DFT results

Compound, Space group, Case, experimental value, Theory, Remark, Result
Cu2PbSnTe4, "I-4, tetragonal", +2.4% biaxial strain in the (100) plane, -, DFT-r2SCAN, -, "near-Fermi-level density of states (DOS, window half-width ≈ 0.2 eV) 0.386 states/eV per atom"
MoPtSe2Te2, "P-6m2, hexagonal", -, -, DFT (LDA), -, "near-Fermi-level density of states (DOS, window half-width ≈ 0.2 eV) 0.342 states/eV per atom"
C2SiTa, "R3m, rhombohedral", -, -, PET-OMat-S (machine-learned potential), -, incompressibility 193 GPa
MgInB2C2, Pmm2, -, -, DFT-PBE, -, "near-Fermi-level density of states (DOS, window half-width ≈ 0.2 eV) 0.178 states/eV per atom"
BaSrTi2O6, R3m, -, "BaSrTi2O6 (alloy, Pm-3m): smallest direct gap = 3.96 eV (film, optical transmittance)", HSE03, -, calculated direct band gap 3.300 eV
Co6TaTi, "P4/mmm, tetragonal", -, -, DFT-PBE, -, "near-Fermi-level density of states (DOS, window half-width ≈ 0.2 eV) 1.129 states/eV per atom; spin polarisation near the Fermi level -59.42 %; largest on-site spin moment 1.064 μ_B"
CdZnW2O8, P2, +1.2% uniaxial strain along [100], -, DFT-PBEsol, doubtful, hole effective mass (harmonic mean over directions) 1.066 m_0
AlCu2Ti, "P4mm, tetragonal", -, -, DFT (LDA), -, "near-Fermi-level density of states (DOS, window half-width ≈ 0.2 eV) 0.660 states/eV per atom; Fermi-surface average of v_F 3.568 10⁵ m/s"
ZrTiS2Se2, P3m1, -, -, PBE+D3(BJ)-ATM, -, arithmetic mean of the Voigt and Reuss shear moduli 25.79 GPa; Young's modulus (Voigt–Reuss–Hill average) 62.47 GPa; elastic stiffness coefficient c11 116.3 GPa; elastic stiffness coefficient c12 23.54 GPa; elastic stiffness coefficient c13 11.33 GPa; elastic stiffness coefficient c33 41.65 GPa
BaS3Ti, "R3m, rhombohedral", -, "BaS3Ti (hexagonal room-temperature phase, P63cm): highest zone-centre phonon = 385 cm⁻¹ (300 K, polarized Raman)", DFT-PBE, without LO-TO splitting, ω_max(Γ) 334 cm-1
ordered Ru2Ge0.5Si0.5, "P-6m2, hexagonal", -, -, DFT-PBE, -, ΔE_f -0.02 eV per atom
CdNaO2, "P4/mmm, tetragonal", -, -, DFT-PBEsol, -, elastic stiffness coefficient c13 48.23 GPa; elastic stiffness coefficient c33 218.4 GPa; elastic stiffness coefficient c44 39.01 GPa; polycrystalline Poisson's ratio ν (Hill average) 0.316; longitudinal wave speed c_L in a polycrystal 5.259 km/s; shear sound speed (polycrystalline) 2.727 km/s